Computed values

Within PET-OMAD-S+D3(BJ) (machine-learned potential), Al₃P₂As (I4̄m2) (+3% biaxial strain in the (001) plane) is found to have a V/N of 21.2 Å^3/atom. MoPt (Pmma) was studied in HSE12s, where its V/N equals 14.8 Å^3/atom. Cs2LiGaCl6 (Fm-3m) (at 1 GPa) was studied in HSE06, where its V/N equals 25.5 Å^3/atom. Within PBEsol, Hf₃PbC (Cmcm) is found to have a V/N of 18.4 Å^3/atom. Within rVV10, chalcopyrite CuBSe₂ is found to have a V/N of 17.7 Å^3/atom. Cs₂N₃I (P4/mbm) was studied in HSE06, where its V/N equals 31.4 Å^3/atom. SnPb₃C₂Ge₂ (Pmm2) (-0.8% biaxial strain in the (001) plane) was studied in HSE06, where its V/N equals 23.7 Å^3/atom. alpha-VIr (Cmmm) was studied in HSE06, where its V/N equals 13.4 Å^3/atom. In experiments on it, the volume is 13.67 Å³/atom (diffraction).